[PBE+D3(BJ)] tetragonal ordered NiSe0.5Te0.5 [P4mm], two-dimensional crystal, number of layers: 1: density of states within about 0.2 eV of the Fermi level = 1.395 states/eV per atom
[DFT (PBEsol)] CaBi2 [Cmcm], (110) surface, 9.1 Å film: density of states within about 0.2 eV of the Fermi level = 0.406 states/eV per atom
[B3LYP] trigonal ordered W0.5Mo0.5SSe [P3m1], In_Mo defect, site fraction 1/4 (remark: doubtful: the moment doesn't fit the electron count, so bands are partly filled on this k-mesh): calculated widest gap near the Fermi level = 0.343 eV, calculated gap between filled and empty levels = 0.000 eV, net spin moment of the cell = 1.5 μB, largest spin moment on one atom = 0.249 μB; vs experiment: W0.5Mo0.5SSe (alloy, P63/mmc): optical gap = 1.74 eV (nanostructure, UV-Vis absorbance)
[r2SCAN meta-GGA] BiS2 [C2/m] (remark: doubtful: it includes the strain energy of another functional's geometry): energy of formation = -0.4 eV/atom